Computed values

1. TaC (P63/mmc): DFT (LDA) (remark: without LO-TO splitting) top optical phonon 731 cm-1
2. BiSbTe2 (P3m1): PBE+D3(BJ) (remark: doubtful) elastic constant C44 42.01 GPa, Poisson's ratio (Hill average) 0.241
3. Zr3MoSe4Te4 (P3m1): rev-vdW-DF2 energy of formation -0.8 eV/atom
4. ZrGe (Pnma): DFT (LDA) (remark: doubtful: it includes the strain energy of another functional's geometry) energy of formation -0.9 eV/atom
5. PbSnTl2I6 (P4/m): GW (G0W0 from PBE) computed smallest direct gap 1.631 eV
6. rock-salt InN: optB88-vdW volume 13 Å³/atom; vs lab value: InN (P63mc): volume 15.39 Å³/atom (diffraction)
7. Sn4Cu3Au (Pmma), +2% biaxial (001) strain at constant perpendicular cell length: DFT (r2SCAN) density of states within about 0.4 eV of the Fermi level 0.337 states/eV per atom, energy relative to the unstrained cell 8.668 meV/atom, mean in-plane stress, positive in tension 3.570 GPa
8. MoTa2HfC4 (R3m): DFT-PBEsol density 12.89 g/cm³, mean distance to the nearest neighbour 2.215 Å, lattice constant a 3.148 Å, lattice constant c 30.82 Å, mean distance from the Mo site to its 6 nearest neighbours 2.197 Å
9. cubic SrZrO3 (Pm-3m): DFT-PBEsol bulk modulus 165 GPa; vs lab value: SrZrO3 (Pnma): bulk modulus 157 GPa (powder, quoted from McKnight et al. and Knight and Bull)
10. K5Fe3O6 (I-42d): PBE+U lattice constant a 8.605 Å, lattice constant c 14.23 Å
11. ordered Hf0.5Zr0.5N (P-6m2): PET-OMat-S (machine-learned potential) bulk modulus 236 GPa
12. AlGaSc2O6 (Cm), with the lattice vectors of In2GaAlO6: DFT (r2SCAN) mean electron mass 0.46 m_e